Computed values

| compound | symmetry | case | theory | computed band gap E$_g$ [eV] | lab value |
|---|---|---|---|---|---|
| Al$_2$SeS | Cm | - | r2SCAN+rVV10 | 1.73 | - |
| RbTlSn$_2$Cl$_6$ | R3 | - | DFT-HSE06 | 3.95 | - |
| Na$_2$InAlSeS$_3$ | P1 | - | DFT-HSE06 | 3.53 | - |
| KAlSbH | R3m | -1% biaxial strain in the (0001) plane | WC | 1.69 | - |
| HfTi2C2N | P3m1 | - | HSE12+SOC | 0.00 | - |
| BaGaSi | P$\bar{6}$m2 | - | WC | 0.00 | - |
| TiNbAl | P6$_3$/mmc | +2.4% shear strain between [11-20] and [1-100] | DFT-r2SCAN | 0.00 | - |
| Mn$_3$HgTe$_4$ | P1 | +3% uniaxial strain along [010] | DFT-r2SCAN | 1.35 | - |
| ScInN2 | C2/m | -1.2% uniaxial strain along [001] | DFT-r2SCAN | 1.80 | - |
| SnGeO2 | P4/nmm | +2% uniaxial strain along [100], other dimensions held | DFT-r2SCAN | 1.07 | - |
| Li2Ga2STe3 | C2 | - | DFT-HSE06 | 2.74 | - |
| TaCuGe$_2$ | P4/mmm | - | DFT-PBEsol | 0.00 | - |
| alpha-BeO | - | +5.4% shear strain between [0001] and [1-100] | DFT-r2SCAN | 8.36 | unstrained BeO (wurtzite, P63mc): band gap 10.6 eV |
| Zr$_2$TiC | P$\bar{6}$m2 | - | HISS | 0.00 | - |
| Sc3Au2Zn3 | P-62m | - | DFT-HSE06 | 0.00 | - |
| 3R-GaSe | - | +1% uniaxial strain along [1-100] | HSE06+D3 | 1.81 | unstrained GaSe (R3m): band gap 2.1 eV (Photoluminescence) |